Calculated properties

Formula  Symmetry  Theory  Result  expt.
rock-salt PbSe  Fm-3m, cubic  PBEsol  lattice constant a 6.093 Å  a = 6.117 Å (NaCl type, 300 K)
monoclinic BiMnO₃  C2/c, monoclinic  r2SCAN+rVV10  lattice constant a 9.539 Å; lattice constant b 5.493 Å; lattice constant c 9.644 Å; cell angle β 108.01 degrees  a = 9.552, b = 5.627, c = 9.878 Å (single crystal, 300 K, single-crystal X-ray diffraction, on the paper's own axes)
β-GeS₂  -  r2SCAN+D3  lattice constant a 6.724 Å; lattice constant b 16.124 Å; lattice constant c 11.455 Å; cell angle β 90.81 degrees  a = 6.695, b = 16.037, c = 11.423 Å (monoclinic layered, single crystal, 300 K, single-crystal X-ray diffraction, on the paper's own axes)
Ba2TbNbO6  I4/m  HSE06  lattice constant a 5.961 Å; lattice constant c 8.497 Å  a = 5.984, c = 8.482 Å (diffraction)
cubic BN  -  r2SCAN+rVV10  lattice constant a 3.607 Å  a = 3.616 Å (cubic, 300 K)
cubic Laves phase LuAl2  Fd-3m  BLYP  lattice constant a 7.823 Å  a = 7.742 Å (powder XRD)
Heusler Ni2HfAl  Fm-3m  PBEsol  lattice constant a 6.020 Å  a = 6.08 Å
thenardite-type Cd₂SiO₄  -  HSE06+D3  lattice constant a 5.982 Å; lattice constant b 9.749 Å; lattice constant c 11.778 Å  a = 6.011 Å (single crystal, single-crystal X-ray diffraction, on the paper's own axes)